formula, space group, method, result, lab value
NaCl-type lanthanum monoxide, -, PBEsol, phonon-limited resistivity along the most conductive direction at 300 K 15.34 micro-ohm cm; electrical resistivity anisotropy ratio (max/min) 1.00; Ziman resistivity ρe-ph at T = 77 K 1.98 micro-ohm cm; temperature coefficient of the phonon-limited resistivity at 300 K 0.38 % per K; electron mean free time in the Drude model at 300 K 7.1 fs; PBEsol plasma energy 6.72 eV, -
nickel monosilicide (NiSi), "Pmmn, #59", PBEsol, phonon-limited resistivity along the most conductive direction at 300 K 7.16 micro-ohm cm; electrical resistivity anisotropy ratio (max/min) 1.65; electrical resistivity of a square nanowire 8 nm wide at 300 K 15.5 micro-ohm cm, -
CoTe2, R-3m, r2SCAN, "phonon-limited resistivity along the most conductive direction at 300 K 31.02 micro-ohm cm; electrical resistivity anisotropy ratio (max/min) 6.45; phonon-limited resistivity at 77 K from the Ziman formula (r2SCAN) 8.18 micro-ohm cm; temperature coefficient of the phonon-limited resistivity at 300 K in r2SCAN 0.352 % per K; electron transport lifetime τtr at 300 K (Drude model, r2SCAN) 8.1 fs; Drude plasma frequency calculated with r2SCAN 3.74 eV", -
Li₂PtP, "R3̄m, #166", r2SCAN, "phonon-limited resistivity along the most conductive direction at 300 K 13.91 micro-ohm cm; electrical resistivity anisotropy ratio (max/min) 23.45; phonon-limited resistivity at 77 K from the Ziman formula (r2SCAN) 3.50 micro-ohm cm; temperature coefficient of the phonon-limited resistivity at 300 K in r2SCAN 0.368 % per K; electron transport lifetime τtr at 300 K (Drude model, r2SCAN) 6.9 fs; Drude plasma frequency calculated with r2SCAN 5.89 eV", -
MgAg₇, "P4/mmm, #123", PBEsol, phonon-limited resistivity along the most conductive direction at 300 K 2.64 micro-ohm cm; electrical resistivity anisotropy ratio (max/min) 1.03; electrical resistivity of a square nanowire 8 nm wide at 300 K 12.2 micro-ohm cm, -
LiPt₂Be, "P4/mmm, #123", r2SCAN, "phonon-limited resistivity along the most conductive direction at 300 K 3.03 micro-ohm cm; electrical resistivity anisotropy ratio (max/min) 1.06; phonon-limited resistivity at 77 K from the Ziman formula (r2SCAN) 0.47 micro-ohm cm; temperature coefficient of the phonon-limited resistivity at 300 K in r2SCAN 0.393 % per K; electron transport lifetime τtr at 300 K (Drude model, r2SCAN) 27.2 fs; Drude plasma frequency calculated with r2SCAN 7.63 eV", -
δ′-niobium nitride, "P6₃/mmc, #194", r2SCAN, "phonon-limited resistivity along the most conductive direction at 300 K 15.24 micro-ohm cm; electrical resistivity anisotropy ratio (max/min) 1.28; phonon-limited resistivity at 77 K from the Ziman formula (r2SCAN) 1.25 micro-ohm cm; temperature coefficient of the phonon-limited resistivity at 300 K in r2SCAN 0.46 % per K; electron transport lifetime τtr at 300 K (Drude model, r2SCAN) 28.6 fs; Drude plasma frequency calculated with r2SCAN 3.10 eV", "NbN (Fm-3m): plasma energy = 10.6 eV (film, ellipsometry)"
FeB-type YCu, "Pnma, #62", r2SCAN, "phonon-limited resistivity along the most conductive direction at 300 K 39.55 micro-ohm cm; electrical resistivity anisotropy ratio (max/min) 1.26; phonon-limited resistivity at 77 K from the Ziman formula (r2SCAN) 8.43 micro-ohm cm; temperature coefficient of the phonon-limited resistivity at 300 K in r2SCAN 0.35 % per K; electron transport lifetime τtr at 300 K (Drude model, r2SCAN) 11.6 fs; Drude plasma frequency calculated with r2SCAN 3.07 eV", -
Zr4TlC3, R-3m, PBEsol, phonon-limited resistivity along the most conductive direction at 300 K 16.67 micro-ohm cm; electrical resistivity anisotropy ratio (max/min) 1.79; Ziman resistivity ρe-ph at T = 77 K 2.37 micro-ohm cm; temperature coefficient of the phonon-limited resistivity at 300 K 0.42 % per K; electron mean free time in the Drude model at 300 K 23.0 fs; PBEsol plasma energy 3.30 eV, -
B2 TiRu, "Pm3̄m, #221", PBEsol, phonon-limited resistivity along the most conductive direction at 300 K 5.04 micro-ohm cm; electrical resistivity anisotropy ratio (max/min) 1.00; Ziman resistivity ρe-ph at T = 77 K 0.45 micro-ohm cm; temperature coefficient of the phonon-limited resistivity at 300 K 0.40 % per K; electron mean free time in the Drude model at 300 K 39.4 fs; PBEsol plasma energy 4.96 eV, -
CaMgN, "R3̄m, #166", PBEsol, phonon-limited resistivity along the most conductive direction at 300 K 20.19 micro-ohm cm; electrical resistivity anisotropy ratio (max/min) 3.19; Ziman resistivity ρe-ph at T = 77 K 3.26 micro-ohm cm; temperature coefficient of the phonon-limited resistivity at 300 K 0.39 % per K; electron mean free time in the Drude model at 300 K 27.8 fs; PBEsol plasma energy 2.59 eV, -
D022 HfAl3, I4/mmm, PBEsol, phonon-limited resistivity along the most conductive direction at 300 K 9.63 micro-ohm cm; electrical resistivity anisotropy ratio (max/min) 1.08; Ziman resistivity ρe-ph at T = 77 K 1.13 micro-ohm cm; temperature coefficient of the phonon-limited resistivity at 300 K 0.39 % per K; electron mean free time in the Drude model at 300 K 21.2 fs; PBEsol plasma energy 4.83 eV, -
Pd5InSb, P4/mmm, PBEsol, phonon-limited resistivity along the most conductive direction at 300 K 10.75 micro-ohm cm; electrical resistivity anisotropy ratio (max/min) 1.40; Ziman resistivity ρe-ph at T = 77 K 2.62 micro-ohm cm; temperature coefficient of the phonon-limited resistivity at 300 K 0.348 % per K; electron mean free time in the Drude model at 300 K 32.9 fs; PBEsol plasma energy 3.35 eV, -
Li4PdH4, I4/mmm, PBEsol, phonon-limited resistivity along the most conductive direction at 300 K 16.22 micro-ohm cm; electrical resistivity anisotropy ratio (max/min) 183.73; Ziman resistivity ρe-ph at T = 77 K 1.87 micro-ohm cm; temperature coefficient of the phonon-limited resistivity at 300 K 0.565 % per K; electron mean free time in the Drude model at 300 K 43.6 fs; PBEsol plasma energy 2.15 eV, -
LaYBi₂, "R3̄m, #166", PBEsol, phonon-limited resistivity along the most conductive direction at 300 K 27.11 micro-ohm cm; electrical resistivity anisotropy ratio (max/min) 1.02; Ziman resistivity ρe-ph at T = 77 K 5.26 micro-ohm cm; temperature coefficient of the phonon-limited resistivity at 300 K 0.35 % per K; electron mean free time in the Drude model at 300 K 38.6 fs; PBEsol plasma energy 2.15 eV, -
AgAl₄, "P3̄m1, #164", PBEsol, phonon-limited resistivity along the most conductive direction at 300 K 5.52 micro-ohm cm; electrical resistivity anisotropy ratio (max/min) 1.32; Ziman resistivity ρe-ph at T = 77 K 0.76 micro-ohm cm; temperature coefficient of the phonon-limited resistivity at 300 K 0.38 % per K; electron mean free time in the Drude model at 300 K 9.9 fs; PBEsol plasma energy 9.05 eV, -
α-MoSi2, I4/mmm, PBEsol, phonon-limited resistivity along the most conductive direction at 300 K 11.62 micro-ohm cm; electrical resistivity anisotropy ratio (max/min) 1.43; Ziman resistivity ρe-ph at T = 77 K 1.06 micro-ohm cm; temperature coefficient of the phonon-limited resistivity at 300 K 0.43 % per K; electron mean free time in the Drude model at 300 K 57.5 fs; PBEsol plasma energy 2.42 eV, -
NaSrAg₂P₂, "P3̄m1, #164", PBEsol, phonon-limited resistivity along the most conductive direction at 300 K 12.32 micro-ohm cm; electrical resistivity anisotropy ratio (max/min) 61.16; Ziman resistivity ρe-ph at T = 77 K 2.85 micro-ohm cm; temperature coefficient of the phonon-limited resistivity at 300 K 0.37 % per K; electron mean free time in the Drude model at 300 K 18.9 fs; PBEsol plasma energy 3.76 eV, -
MgAl₂Si₂, "P3̄m1, #164", PBEsol, phonon-limited resistivity along the most conductive direction at 300 K 45.18 micro-ohm cm; electrical resistivity anisotropy ratio (max/min) 1.06; Ziman resistivity ρe-ph at T = 77 K 7.25 micro-ohm cm; temperature coefficient of the phonon-limited resistivity at 300 K 0.37 % per K; electron mean free time in the Drude model at 300 K 12.2 fs; PBEsol plasma energy 2.96 eV, -
Ra₃Al₂Si₂, "Immm, #71", r2SCAN, "phonon-limited resistivity along the most conductive direction at 300 K 52.39 micro-ohm cm; electrical resistivity anisotropy ratio (max/min) 24.99; phonon-limited resistivity at 77 K from the Ziman formula (r2SCAN) 19.01 micro-ohm cm; temperature coefficient of the phonon-limited resistivity at 300 K in r2SCAN 0.358 % per K; electron transport lifetime τtr at 300 K (Drude model, r2SCAN) 10.2 fs; Drude plasma frequency calculated with r2SCAN 2.13 eV", -
LuSiS, P4/nmm, PBEsol, phonon-limited resistivity along the most conductive direction at 300 K 12.16 micro-ohm cm; electrical resistivity anisotropy ratio (max/min) 22.09; Ziman resistivity ρe-ph at T = 77 K 1.73 micro-ohm cm; temperature coefficient of the phonon-limited resistivity at 300 K 0.39 % per K; electron mean free time in the Drude model at 300 K 9.5 fs; PBEsol plasma energy 5.36 eV, -
CaZn, "Cmcm, #63", r2SCAN, "phonon-limited resistivity along the most conductive direction at 300 K 11.39 micro-ohm cm; electrical resistivity anisotropy ratio (max/min) 3.08; phonon-limited resistivity at 77 K from the Ziman formula (r2SCAN) 3.45 micro-ohm cm; temperature coefficient of the phonon-limited resistivity at 300 K in r2SCAN 0.348 % per K; electron transport lifetime τtr at 300 K (Drude model, r2SCAN) 10.4 fs; Drude plasma frequency calculated with r2SCAN 5.15 eV", -
LiRu₃Al₄, "Pmmm, #47", r2SCAN, "phonon-limited resistivity along the most conductive direction at 300 K 11.91 micro-ohm cm; electrical resistivity anisotropy ratio (max/min) 1.47; phonon-limited resistivity at 77 K from the Ziman formula (r2SCAN) 1.98 micro-ohm cm; temperature coefficient of the phonon-limited resistivity at 300 K in r2SCAN 0.378 % per K; electron transport lifetime τtr at 300 K (Drude model, r2SCAN) 15.2 fs; Drude plasma frequency calculated with r2SCAN 4.81 eV", -
Ca₂CuZn, "P6₃/mmc, #194", PBEsol, phonon-limited resistivity along the most conductive direction at 300 K 11.50 micro-ohm cm; electrical resistivity anisotropy ratio (max/min) 1.20; Ziman resistivity ρe-ph at T = 77 K 2.40 micro-ohm cm; temperature coefficient of the phonon-limited resistivity at 300 K 0.35 % per K; electron mean free time in the Drude model at 300 K 16.4 fs; PBEsol plasma energy 4.95 eV, -
Ca₃N, "P3̄m1, #164", PBEsol, phonon-limited resistivity along the most conductive direction at 300 K 6.94 micro-ohm cm; electrical resistivity anisotropy ratio (max/min) 28.18; electrical resistivity of a square nanowire 8 nm wide at 300 K 18.7 micro-ohm cm, -
SrCuGe, P-6m2, r2SCAN, "phonon-limited resistivity along the most conductive direction at 300 K 16.21 micro-ohm cm; electrical resistivity anisotropy ratio (max/min) 7.05; phonon-limited resistivity at 77 K from the Ziman formula (r2SCAN) 4.11 micro-ohm cm; temperature coefficient of the phonon-limited resistivity at 300 K in r2SCAN 0.352 % per K; electron transport lifetime τtr at 300 K (Drude model, r2SCAN) 9.4 fs; Drude plasma frequency calculated with r2SCAN 4.78 eV", -
Pt₃CdIn₂, "P6/mmm, #191", PBEsol, phonon-limited resistivity along the most conductive direction at 300 K 4.77 micro-ohm cm; electrical resistivity anisotropy ratio (max/min) 4.40; Ziman resistivity ρe-ph at T = 77 K 2.00 micro-ohm cm; temperature coefficient of the phonon-limited resistivity at 300 K 0.35 % per K; electron mean free time in the Drude model at 300 K 15.9 fs; PBEsol plasma energy 5.59 eV, -
Zr₂BCl, "P6₃/mmc, #194", PBEsol, phonon-limited resistivity along the most conductive direction at 300 K 19.61 micro-ohm cm; electrical resistivity anisotropy ratio (max/min) 1.79; Ziman resistivity ρe-ph at T = 77 K 2.59 micro-ohm cm; temperature coefficient of the phonon-limited resistivity at 300 K 0.40 % per K; electron mean free time in the Drude model at 300 K 21.5 fs; PBEsol plasma energy 3.14 eV, -
Sc₂BiAs, "R3̄m, #166", r2SCAN, "phonon-limited resistivity along the most conductive direction at 300 K 20.45 micro-ohm cm; electrical resistivity anisotropy ratio (max/min) 1.25; phonon-limited resistivity at 77 K from the Ziman formula (r2SCAN) 2.94 micro-ohm cm; temperature coefficient of the phonon-limited resistivity at 300 K in r2SCAN 0.37 % per K; electron transport lifetime τtr at 300 K (Drude model, r2SCAN) 28.3 fs; Drude plasma frequency calculated with r2SCAN 2.81 eV", -
tungsten phosphide (WP), "P6̄m2, #187", PBEsol, phonon-limited resistivity along the most conductive direction at 300 K 7.09 micro-ohm cm; electrical resistivity anisotropy ratio (max/min) 1.69; electrical resistivity of a square nanowire 8 nm wide at 300 K 14.3 micro-ohm cm, -
HfTe, "P4/nmm, #129", PBEsol, phonon-limited resistivity along the most conductive direction at 300 K 66.18 micro-ohm cm; electrical resistivity anisotropy ratio (max/min) 1.18; Ziman resistivity ρe-ph at T = 77 K 14.29 micro-ohm cm; temperature coefficient of the phonon-limited resistivity at 300 K 0.35 % per K; electron mean free time in the Drude model at 300 K 7.7 fs; PBEsol plasma energy 3.01 eV, -
LiPdH, "P4/mmm, #123", r2SCAN, "phonon-limited resistivity along the most conductive direction at 300 K 2.76 micro-ohm cm; electrical resistivity anisotropy ratio (max/min) 1.71; phonon-limited resistivity at 77 K from the Ziman formula (r2SCAN) 0.37 micro-ohm cm; temperature coefficient of the phonon-limited resistivity at 300 K in r2SCAN 0.537 % per K; electron transport lifetime τtr at 300 K (Drude model, r2SCAN) 28.1 fs; Drude plasma frequency calculated with r2SCAN 6.76 eV", -